Calculated properties

Crystal; Space group; System; measured; Method; Remark; Result
LaAuAl; P-62m; -; -; DFT (r2SCAN); -; "ρab (phonon-limited, 300 K) 87.57 μΩ-cm; phonon-limited resistivity along the c axis at 300 K 47.82 μΩ-cm; total EPC strength λ 0.476; mean free path le of conduction electrons at 300 K 5.346 nm"
Ba2LuAsO6; Fm-3m; -; -; hybrid DFT (HSE06); -; calculated E_gap 4.98 eV
ordered AgCdInTe0.5Se2.5; P1; -; -; mBEEF; doubtful; harmonic mean of the directional hole effective masses 0.169 m0
VPtGe; P2_1/m; +3% biaxial strain in the (100) plane; -; PET-OMat-S (machine-learned potential); without LO-TO splitting; highest optical phonon frequency at Γ 270 1/cm
LiAg2Si; Fm-3m; -; -; HSE12s+SOC; -; calculated E_gap 0.00 eV
CaO2 (calcium peroxide); Immm; -; -; DFT (PBEsol); -; "min. optical phonon freq. at Γ (imag. as negative) 221.3 1/cm; mean κ_lat (T = 300 K) 10.60 W m⁻¹ K⁻¹; average lattice thermal conductivity of the isotopically pure crystal at 300 K 10.68 W m⁻¹ K⁻¹"
AlTe; Fmm2; -; -; optPBE-vdW; -; V/N 33.1 Å³/atom
Zr4N4At3Br; Fmm2; -; -; r2SCAN+D3(BJ); -; min. optical phonon freq. at Γ (imag. as negative) 31.65 1/cm
hexagonal diamond (carbon); -; started as lonsdaleite; C (diamond, Fd-3m): highest zone-centre phonon = 1332 cm⁻¹ (single crystal, T2g, Raman); rev-vdW-DF2; without LO-TO splitting; highest optical phonon frequency at Γ 1297 1/cm
Na2AgAsO4; I-4; -; -; DFT (r2SCAN); -; CBM effective mass 0.41 m0
Ca2PdNiZn; Imm2; -1.5% biaxial strain in the (001) plane; -; HSE12s; -; calculated E_gap 0.00 eV
ordered Ta0.5Nb0.5N; Fmmm; -; -; DFT (PBEsol); -; bulk modulus B0 282 GPa
Sc4Pt4BiSb3; P-43m; -; -; DFT (r2SCAN); -; "longitudinal acoustic velocity (polycrystalline average) 4.487 km s⁻¹; speed of sound (shear waves, polycrystal) 2.419 km s⁻¹; elastic Debye temperature θD 288.1 K"
MgLaPt2Al2; P-3m1; -; -; DFT (PBEsol); -; ρ × λ parallel to the c axis 16.98 10⁻¹⁶ Ω m²
RbAlSbH; R3m; -; -; RPA@r2SCAN; -; E_f -0.47 eV/atom
Ge3Te4; R-3m; -; -; rVV10; doubtful; DOS near EF (about ±0.2 eV) 0.641 states/eV per atom
YHfIrZn; F-43m; -; -; LAK; -; E_f -0.61 eV/atom
PdCuZnAl; P4mm; -; -; RPA@r2SCAN; -; E_f -0.48 eV/atom
Zn3Te2Cl2; I2_13; -; -; DFT (r2SCAN); -; V/N 26.3 Å³/atom
rock-salt BaO; Fm-3m; +1.2% biaxial strain in the (001) plane; unstrained BaO (Fm-3m): highest zone-centre phonon = 146 cm⁻¹ (infrared TO mode); DFT (PBEsol); without LO-TO splitting; highest optical phonon frequency at Γ 114 1/cm
InS; R3m; on the lattice of InSe; unstrained InS (β, orthorhombic, Pnnm): band gap = 2.07 eV (indirect); r2SCAN+D4; -; calculated E_gap 0.89 eV
matlockite-type SrFBr; P4/nmm; -; -; hybrid DFT (HSE06); -; calculated smallest direct gap 6.405 eV
La2TiTe; R-3m; -; -; v2-sregTM; not the ground state; calculated E_gap 0.00 eV
BSi2P; I-42d; +2.4% uniaxial strain along [100]; -; r2SCAN50; -; calculated smallest direct gap 2.819 eV
ordered Sn0.5Ge0.125Si0.375; R3m; +4.5% shear strain between [1-100] and [0001]; -; DFT (r2SCAN); -; "energy difference ΔE with respect to the unstrained lattice 5.090 meV per atom; σ_shear 1.352 GPa"
HfSnS2Se2; P-3m1; -; -; rev-vdW-DF2; -; "Voigt–Reuss–Hill shear modulus 23.36 GPa; isotropic Young's modulus in the Voigt–Reuss–Hill (VRH) scheme 57.29 GPa; c11 119.7 GPa; c12 28.58 GPa; c13 11.39 GPa; c33 34.04 GPa"
zinc-blende CdS; F-43m; +0.5% uniaxial strain along [001]; unstrained CdS (zincblende, F-43m): band gap = 2.4 eV (300 K, direct); DFT (LDA); -; calculated smallest direct gap 0.798 eV
K2CdSnS4; C2; -0.8% uniaxial strain along [010]; -; DFT (r2SCAN); -; "energy difference ΔE with respect to the unstrained lattice 0.046 meV per atom; tension-positive uniaxial stress -0.066 GPa"
LaInGe; C2/m; -; -; DFT (PBEsol); -; "DOS near EF (about ±0.2 eV) 0.506 states/eV per atom; Voigt–Reuss–Hill shear modulus 33.99 GPa; isotropic Young's modulus in the Voigt–Reuss–Hill (VRH) scheme 86.63 GPa; Drude plasma energy ħω_p averaged over directions 2.584 eV; ⟨ρλ⟩ (orientational average) 34.67 10⁻¹⁶ Ω m²; Poisson's ratio (Voigt–Reuss–Hill average) 0.274"
ordered Sn0.6Si0.3Ge0.1; R3m; at 1.5 GPa; -; DFT (r2SCAN); -; V/N 28.3 Å³/atom
GaBNP; P3m1; -2.4% biaxial strain in the (0001) plane; -; DFT (PBEsol); -; relative change in the (0001) interplanar spacing 0.563 %
ordered NaLi2P0.5Sb0.5; Pmm2; -; -; DFT (r2SCAN); -; E_f -0.64 eV/atom